First-principles data

N2NiTa in C2/m, double counting: fixed, bands: r2scan, kelvin: 600; r2SCAN+DMFT at 600 K with a fixed double counting, paramagnetic; PM-state E_gap (DMFT) 0.0 eV; largest long-lived local moment along one axis in paramagnetic DMFT 0.58 μB; largest instantaneous local magnetic moment along one axis from DMFT 1.13 μB
Cr6GaGe in Pm-3, double counting: fixed, bands: pbesol, kelvin: 600; PBEsol+DMFT at 600 K with a fixed double counting, paramagnetic; PM-state E_gap (DMFT) 0.0 eV; DMFT mass enhancement 1/Z 1.44; linear specific-heat coefficient γ (DMFT, per f.u.) 25.2 mJ/(mol K²); largest long-lived local moment along one axis in paramagnetic DMFT 0.32 μB; largest instantaneous local magnetic moment along one axis from DMFT 2.11 μB
LaW2N3 in P4/mmm; r2SCAN; ρ_calc 11.39 g/cm3; formation energy ΔEcp relative to the most competing phases 17 meV/atom; crystal binding energy relative to isolated atoms 6.70 eV/atom; DOS at the Fermi level 0.24 per eV per atom
Br8GeSb in P-1; r2SCAN+rVV10; enthalpy of formation -0.59 eV/atom
Ca9Sn3O in P4/mmm, start: HSE06; G0W0 from HSE06 with spin-orbit coupling; G₀W₀ margin of the topological class 0.64 eV; signed inversion gap at the G0W0 level (negative when bands are inverted) 0.64 eV
N4Nb3Ti in Pm-3m; r2SCAN; ρ_calc 7.60 g/cm3; formation energy ΔEcp relative to the most competing phases 178 meV/atom; crystal binding energy relative to isolated atoms 6.70 eV/atom; DOS at the Fermi level 0.46 per eV per atom
SbI5Cl4 in P1; optB86b-vdW; volume per atom 36.0 Å³/atom
BaMg2Sb2 in P-3m1; HSE06; calculated band-gap energy 1.37 eV
CTi3 in P4_2/mnm; r2SCAN (remark: the magnetic order is undecided); magnetic moment 0.16 μ_B/atom
Ca3O4Zr2 in P-3m1; r2SCAN; ρ_calc 4.68 g/cm3; crystal binding energy relative to isolated atoms 5.98 eV/atom; DOS at the Fermi level 0.152 per eV per atom
ordered Sc0.6In0.4N in R-3m; r2SCAN; calculated Eg^dir 1.40 eV
GeRh2Y3 in Cmcm; r2SCAN; DOS at the Fermi level 0.628 per eV per atom
orthorhombic BaSi2 in Pnma; HSE06; calculated Eg^dir 1.41 eV [observed: BaSi2 (Pnma): smallest direct gap 1.39 eV (film, 500 nm, 295 K, direct absorption edge from photocurrent spectrum)]
In3P in Cmc2_1, nonmagnetic calculation; r2SCAN+rVV10; calculated band-gap energy 0.00 eV
N5Ta3 in C2/m, nonmagnetic calculation; r2SCAN; enthalpy of formation -1.19 eV/atom [observed: N5Ta3 (Cmcm): formation enthalpy -849.8 kJ/mol (powder, high-temperature oxide melt drop solution calorimetry)]
Ag3CuTeS in P21, (100) surface; r2SCAN+rVV10 (remark: perhaps lowered by a distortion); specific surface energy 0.49 J/m2
CuLiTe(111) slab in F-43m; r2SCAN+rVV10 (remark: may be polar); specific surface energy 0.79 J/m2
Mo19O49 in P1; r2SCAN+U; calculated band-gap energy 0.79 eV
Te5Zr2 in P2_1/m; r2SCAN+rVV10; volume per atom 30.9 Å³/atom
GeY3 in P2_1/m; r2SCAN (remark: the magnetic order is undecided); magnetic moment 0.00 μ_B/atom
CaO3Si in Imma; r2SCAN; ρ_calc 4.24 g/cm3; formation energy ΔEcp relative to the most competing phases 194 meV/atom; crystal binding energy relative to isolated atoms 6.14 eV/atom [observed: CaO3Si (phase not stated): density 2.915 g/cm³ (293 K)]
MnS6WZn2 in P1; r2SCAN+rVV10; ρ_calc 4.91 g/cm3; formation energy ΔEcp relative to the most competing phases 67 meV/atom; crystal binding energy relative to isolated atoms 4.21 eV/atom; DOS at the Fermi level 0.08 per eV per atom
AsFePd in P2_1/m; r2SCAN; K0 127 GPa
MnVO4 in Cm; r2SCAN+U; G 54 GPa; Young's modulus of elasticity 137 GPa